Calculated properties

## Zr3Ga5 (#63), Hg-for-Ga substitution (HgGa) (site 1 of 3), 1 of 20 replaced
DFT-r2SCAN results
lattice constant a: 8.848 Å
lattice constant b: 7.142 Å
lattice constant c: 9.089 Å
mean distance from the doped site to its 11 nearest neighbours: 2.903 Å
change in volume per atom: 1.204 %

## Ba2BiTaO6 (R-3), Nb substituting for Bi, 1 in 4
DFT-HSE06 results
lattice constant a: 5.998 Å
lattice constant c: 14.67 Å
mean distance from the doped site to its 6 nearest neighbours: 2.195 Å
change in volume per atom: -2.878 %

## Cd2HgSeTe2 (#5)
DFT-r2SCAN results
lattice constant a: 7.681 Å
lattice constant b: 4.499 Å
lattice constant c: 10.34 Å

## Zn3Al (#139)
DFT-r2SCAN results
lattice constant a: 3.905 Å
lattice constant c: 7.809 Å

## Pd13Au3 (#38), Ni-for-Pd substitution (NiPd) (site 1 of 7), 1 of 26 replaced
DFT-r2SCAN results
lattice constant a: 7.889 Å
lattice constant b: 7.859 Å
lattice constant c: 7.908 Å
mean distance from the doped site to its 12 nearest neighbours: 2.740 Å
change in volume per atom: -0.592 %

## LaAg9Zn3 (P-1), Cd substituting for Ag (10-fold site), 1 in 18
DFT-r2SCAN results
lattice constant a: 5.274 Å
lattice constant b: 7.105 Å
lattice constant c: 7.194 Å
mean distance from the doped site to its 10 nearest neighbours: 2.824 Å
change in volume per atom: 0.669 %

## Pt2NiAg, (11-20) slab, with a thickness of about 8 Å
DFT-PBEsol results
lattice constant a: 4.735 Å
lattice constant b: 9.007 Å
mean distance to the nearest neighbour: 2.566 Å
height between the outermost atoms: 7.166 Å

## anatase (titanium(IV) oxide), La-for-Ti substitution (LaTi), 1 of 10 replaced
DFT-r2SCAN results
lattice constant a: 3.821 Å
lattice constant c: 10.08 Å
mean distance from the doped site to its 6 nearest neighbours: 2.316 Å
change in volume per atom: 7.590 %

## La2Ru2CGe2 (#12), Y-for-La substitution (YLa), 1 of 8 replaced
DFT-r2SCAN results
lattice constant a: 11.36 Å
lattice constant b: 4.197 Å
lattice constant c: 7.223 Å
mean distance from the doped site to its 2 nearest neighbours: 2.679 Å
change in volume per atom: -1.508 %

## CsNdHgSe3 (#63), K-for-Cs substitution (KCs), 1 of 6 replaced
DFT-PBEsol results
lattice constant a: 4.319 Å
lattice constant b: 15.65 Å
lattice constant c: 11.12 Å
mean distance from the doped site to its 10 nearest neighbours: 3.736 Å
change in volume per atom: -0.954 %

## Sc4NiIn3 (#123), Pb-for-In substitution (PbIn) (site 1 of 2), 1 of 12 replaced
DFT-r2SCAN results
lattice constant a: 3.202 Å
lattice constant c: 16.20 Å
mean distance from the doped site to its 12 nearest neighbours: 3.188 Å
change in volume per atom: 0.466 %

## palladium(II) hexafluoropalladate(IV) (#150)
DFT-r2SCAN results
lattice constant a: 5.493 Å
lattice constant c: 7.035 Å
density: 4.429 g/cm³
mean distance to the nearest neighbour: 1.984 Å
shortest distance between two atoms: 1.971 Å
experimental value: a = 5.05, c = 7.08 Å (diffraction)

## Pd2In3 (#164), As-for-In substitution (AsIn) (6-fold site), 1 of 18 replaced
DFT-r2SCAN results
lattice constant a: 4.540 Å
lattice constant c: 5.564 Å
mean distance from the doped site to its 6 nearest neighbours: 2.696 Å
change in volume per atom: -0.524 %

## WAs2 (C2/m), Li substituting for W, 1 in 12
DFT-r2SCAN results
lattice constant a: 9.132 Å
lattice constant b: 3.344 Å
lattice constant c: 7.698 Å
mean distance from the doped site to its 11 nearest neighbours: 2.816 Å
change in volume per atom: 0.236 %

## Zr3Rh2PdAlIn2 (#38)
DFT-r2SCAN results
lattice constant a: 3.434 Å
lattice constant b: 13.07 Å
lattice constant c: 7.420 Å
density: 8.400 g/cm³
mean distance to the nearest neighbour: 2.672 Å
mean distance from Rh to its 9 nearest neighbours: 2.826 Å

## Ba2Pt2Al (#166)
DFT-PBEsol results
lattice constant a: 4.354 Å
lattice constant c: 29.63 Å
density: 7.085 g/cm³
mean distance to the nearest neighbour: 2.834 Å
shortest distance between two atoms: 2.596 Å